First-principles data

r2SCAN meta-GGA gives Mg3CdO4 (Cmmm) an a of 6.186 Å, a lattice constant b of 8.718 Å, a cell length c of 3.068 Å, a crystal density of 5.004 g/cm3 and a mean nearest-neighbour distance of 2.131 Å. r2SCAN meta-GGA gives Hf3TaC4 (Pmmm) an a of 3.242 Å, a lattice constant b of 4.582 Å, a cell length c of 6.493 Å, a crystal density of 13.16 g/cm3 and a mean nearest-neighbour distance of 2.279 Å. r2SCAN+D3(BJ) gives SnPtS₃Se (Pm, no. 6) an a of 5.651 Å, a lattice constant b of 3.655 Å, a cell length c of 6.291 Å, a crystal density of 6.249 g/cm3, a mean nearest-neighbour distance of 2.439 Å and a mean bond length at the Se site for 3-fold coordination of 2.551 Å. r2SCAN meta-GGA gives Mo2IrSi3 (P4/mmm) (+2% biaxial strain in the (110) plane) an a of 2.997 Å, a cell length c of 9.195 Å, a crystal density of 9.426 g/cm3, a mean nearest-neighbour distance of 2.565 Å, a minimum distance from Ir to its nearest neighbors of 2.599 Å and a longest Ir–neighbour distance in the first coordination sphere of 2.671 Å. HSE06 hybrid DFT predicts that BaYAgSe₃ (Cmcm, no. 63) has an a of 4.271 Å, a lattice constant b of 14.22 Å, a cell length c of 10.74 Å, a crystal density of 5.814 g/cm3 and a mean nearest-neighbour distance of 2.773 Å. As measured, it has a = 4.239 Å (single crystal, 115 K, single-crystal X-ray diffraction, on the paper's own axes). r2SCAN meta-GGA predicts that Li₂Zn₂AsP (Cm, no. 8) (+1.2% axial strain in the [100] direction) has an a of 15.16 Å, a lattice constant b of 4.058 Å, a cell length c of 7.051 Å, a crystal density of 4.363 g/cm3, a mean nearest-neighbour distance of 2.492 Å and a minimum distance from Zn to its nearest neighbors of 2.420 Å. DFT (PBEsol) gives Sr₃Ag₂Zn₂P₄ (P3̄m1, no. 164) an a of 4.243 Å, a cell length c of 15.20 Å, a crystal density of 5.138 g/cm3 and a mean nearest-neighbour distance of 2.634 Å. r2SCAN meta-GGA predicts that Ag4S3O3 (P1) (+2% biaxial strain in the (100) plane) has an a of 4.045 Å, a lattice constant b of 6.060 Å, a cell length c of 7.472 Å, a crystal density of 5.685 g/cm3, a mean nearest-neighbour distance of 2.120 Å and a minimum distance from Ag to its nearest neighbors of 1.996 Å. r2SCAN meta-GGA gives B₅N₃PAs (Imm2, no. 44) an a of 2.865 Å, a lattice constant b of 2.877 Å, a cell length c of 20.23 Å, a crystal density of 4.021 g/cm3, a mean nearest-neighbour distance of 1.730 Å and a minimum distance from As to its nearest neighbors of 1.937 Å. rVV10 gives GePTe₃ (R3̄, no. 148) (+1.5% (0001) biaxial strain) an a of 7.193 Å, a cell length c of 20.96 Å, a crystal density of 5.161 g/cm3, a mean nearest-neighbour distance of 2.632 Å, a minimum distance from Te to its nearest neighbors of 2.678 Å and a longest Te–neighbour distance in the first coordination sphere of 2.682 Å. r2SCAN+rVV10 predicts that gamma-GeTe (Pnma) (+3% biaxial strain in the (001) plane) has an a of 12.40 Å, a lattice constant b of 4.307 Å, a cell length c of 4.247 Å, a crystal density of 5.863 g/cm3, a mean nearest-neighbour distance of 2.789 Å and a minimum distance from Te to its nearest neighbors of 2.789 Å. In the lab, unstrained GeTe (R3m) shows a density of 6.17 g/cm³ (single crystal, 298 K). r2SCAN meta-GGA predicts that YTlSe₂ (P6₃/mmc, no. 194) (+1% (0001) biaxial strain) has an a of 4.201 Å, a cell length c of 15.45 Å, a crystal density of 6.346 g/cm3, a mean nearest-neighbour distance of 3.001 Å, a minimum distance from Y to its nearest neighbors of 2.889 Å and a longest Y–neighbour distance in the first coordination sphere of 2.889 Å. In the lab, unstrained YTlSe2 (monoclinic) shows a density of 6.34 g/cm³ (X-ray). DFT (PBEsol) gives c-TiS₂ an a of 9.619 Å, a crystal density of 3.343 g/cm3, a mean nearest-neighbour distance of 2.405 Å, a minimum distance from Ti to its nearest neighbors of 2.405 Å and a longest Ti–neighbour distance in the first coordination sphere of 2.405 Å. Measurements on TiS2 (CdI2 type, P-3m1) find a density of 3.242 g/cm³ (single crystal, measured density). HSE06 hybrid DFT predicts that ScGaN2 (Cm) (-1% uniaxial strain along [010]) has an a of 11.44 Å, a lattice constant b of 3.350 Å, a cell length c of 6.084 Å, a crystal density of 4.764 g/cm3, a mean nearest-neighbour distance of 1.974 Å and a minimum distance from Sc to its nearest neighbors of 2.043 Å. HSE06 hybrid DFT predicts that Au2S (Pn-3m) (at 1 GPa) has an a of 5.280 Å, a crystal density of 9.611 g/cm3, a mean nearest-neighbour distance of 2.286 Å, a minimum distance from S to its nearest neighbors of 2.286 Å, a longest S–neighbour distance in the first coordination sphere of 2.286 Å and a ΔV/V0 of -1.343 %. In experiments on Au2S (Pn-3m) at ambient pressure, a = 5.021 Å (diffraction). In experiments on Au2S (cubic, Pn-3m) at ambient pressure, the density is 11 g/cm³ (298 K). r2SCAN+D3(BJ) predicts that Se (C2/m, no. 12) (at a pressure of 3 GPa) has an a of 10.99 Å, a lattice constant b of 7.451 Å, a cell length c of 5.371 Å, a crystal density of 5.232 g/cm3, a mean nearest-neighbour distance of 2.152 Å and a minimum distance from Se to its nearest neighbors of 2.151 Å. Experiment gives Se (granular) at ambient pressure a density of 4.8 g/cm³. r2SCAN meta-GGA predicts that SrRh₂B₂N (I4/mmm, no. 139) (at a pressure of 5 GPa) has an a of 3.817 Å, a cell length c of 10.07 Å, a crystal density of 7.446 g/cm3, a mean nearest-neighbour distance of 1.896 Å, a minimum distance from Rh to its nearest neighbors of 2.199 Å and a longest Rh–neighbour distance in the first coordination sphere of 2.199 Å. r2SCAN meta-GGA predicts that hafnon (HfSiO₄) (-2% axial strain in the [110] direction) has an a of 6.557 Å, a cell length c of 5.987 Å, a crystal density of 6.987 g/cm3, a mean nearest-neighbour distance of 1.703 Å, a minimum distance from O to its nearest neighbors of 1.622 Å and a longest O–neighbour distance in the first coordination sphere of 1.622 Å. Experimentally, unstrained HfSiO4 (tetragonal, I41/amd) has a density of 7 g/cm³ (298 K). Experimentally, unstrained HfSiO4 (zircon type (hafnon), I41/amd) has a = 6.573 Å (synthetic). r2SCAN meta-GGA gives TaMo₅ (P2/m, no. 10) an a of 4.482 Å, a lattice constant b of 4.489 Å, a cell length c of 5.263 Å, a crystal density of 11.45 g/cm3, a mean nearest-neighbour distance of 2.735 Å and a cell angle beta (conventional cell) of 115.2 degrees. r2SCAN meta-GGA predicts that In2Ga4AlP7 (Imm2) (-2% uniaxial strain along [100]) has an a of 3.861 Å, a lattice constant b of 3.944 Å, a cell length c of 39.61 Å, a crystal density of 4.142 g/cm3, a mean nearest-neighbour distance of 2.395 Å and a minimum distance from Ga to its nearest neighbors of 2.357 Å. r2SCAN meta-GGA predicts that ordered Ga₀.₂Al₀.₈As (I4̄m2, no. 119) has an a of 4.016 Å, a cell length c of 28.33 Å, a crystal density of 4.014 g/cm3 and a mean nearest-neighbour distance of 2.456 Å. DFT (PBEsol) gives GaAsSe₃Te (P1, no. 1) an a of 5.095 Å, a lattice constant b of 6.971 Å, a cell length c of 5.941 Å, a crystal density of 4.599 g/cm3, a mean nearest-neighbour distance of 2.430 Å and a mean bond length at the As site for 4-fold coordination of 2.638 Å. HSE06 hybrid DFT gives Ba₂LaRuO₆ (R3̄, no. 148) (remark: not the ground state) an a of 6.061 Å, a cell length c of 14.64 Å, a crystal density of 6.532 g/cm3, a mean nearest-neighbour distance of 2.153 Å, a minimum distance from La to its nearest neighbors of 2.353 Å and a longest La–neighbour distance in the first coordination sphere of 2.353 Å. r2SCAN+D3(BJ) gives ordered AuBr₀.₅I₀.₅ (P4₂cm, no. 101) an a of 4.241 Å, a cell length c of 13.29 Å, a crystal density of 8.346 g/cm3 and a mean nearest-neighbour distance of 2.524 Å.